Computed values

## TiV3Rh2Pt2 (space group Fmmm)
GAM results
atomic volume: 14 Å³ per atom

## barium palladium telluride BaPdTe (space group I4$_{1}$md)
PET-OMAD-S (machine-learned potential) results
atomic volume: 29 Å³ per atom

## La$_{2}$Ba$_{2}$S$_{3}$OCl$_{2}$ (space group Pm)
r²SCAN results
atomic volume: 33 Å³ per atom

## B$_{2}$Al$_{2}$NP$_{3}$ (space group C2)
PET-OMAD-S (machine-learned potential) results
atomic volume: 13 Å³ per atom

## lithium technetium chloride LiTcCl$_{6}$ (space group C2/m)
BEEF-vdW results
atomic volume: 26 Å³ per atom

## Cs3KSe2 (space group P-4m2)
r²SCAN-L results
atomic volume: 47 Å³ per atom

## LiCu$_{2}$PSe$_{4}$ (space group I$\bar{4}$2m)
r²SCANh results
atomic volume: 21 Å³ per atom

## Li2GeF6 (space group P-31m)
optB86b-vdW results
atomic volume: 10 Å³ per atom
measured: Li2GeF6 (P321): volume = 10.48 Å³/atom (diffraction)